First-principles data

NbMoCSi [Pmn21] was studied in GGA-PBEsol, where its mean density of states in a window of roughly ±0.4 eV centred on EF equals 0.569 states/eV per atom and its total energy with respect to the P3m1 configuration with 14% unlike-atom pairs equals -3.236 meV/atom.
V4CdO8 [C2/m, monoclinic] was studied in r²SCAN, where its net magnetization equals 0.1 μB/atom.
PbAlS2F [P4/mmm] was studied in PBE+D3 (remark: doubtful; without LO-TO splitting), where its highest phonon wavenumber at q = 0 (without LO–TO splitting) equals 405 cm⁻¹.
fcc nickel was studied in LDA (VWN), where its net magnetization equals 0.6 μB/atom. When it is measured, the saturation moment per atom is 0.605 μB (absolute saturation).
Within DFT-LDA, HfMoO5 [Pmn2_1, orthorhombic] is found to have an effective mass of electrons of 1.08 m₀.
PbCaTi2O6 [P4/mmm] was studied in r²SCAN (remark: doubtful), where its mh* (harmonic average over directions) equals 1.386 m₀.
beta-gallium sesquioxide was studied in HSE06@PBE, where its calculated minimum direct energy gap equals 4.023 eV. As measured, it has a smallest direct gap of 4.9 eV (β, ARPES).
Within PET-MAD-S 1.6 (machine-learned potential), K4CdAs2 [R-3m, rhombohedral] (with the lattice vectors of K4ZnAs2) is found to have a bulk elastic modulus of 20 GPa.
Cs2AgGaCl6 [P-3m1, trigonal] (uniaxial strain ∥ [0001]: +0.8%) was studied in GGA-PBE (remark: without LO-TO splitting), where its highest phonon wavenumber at q = 0 (without LO–TO splitting) equals 252 cm⁻¹.
Ag3Cu5O4 [Cm, monoclinic] was studied in GGA-PBEsol (remark: doubtful), where its mh* (harmonic average over directions) equals 0.641 m₀.
Pb2HfTiO6 [I4mm, tetragonal] (under an applied pressure of 5 GPa) was studied in GGA-PBEsol, where its mh* (harmonic average over directions) equals 0.468 m₀.
ordered Si0.5Ge0.5 [P-3m1, trigonal] ((0001) biaxial strain, ε = -1.2%) was studied in PET-OMat-S (machine-learned potential) (remark: without LO-TO splitting), where its highest phonon wavenumber at q = 0 (without LO–TO splitting) equals 479 cm⁻¹. Experimentally, Si0.5Ge0.5 (diamond-type random alloy, Fd-3m) has a highest zone-centre phonon of 490 cm⁻¹ (film, 300 K, Raman scattering).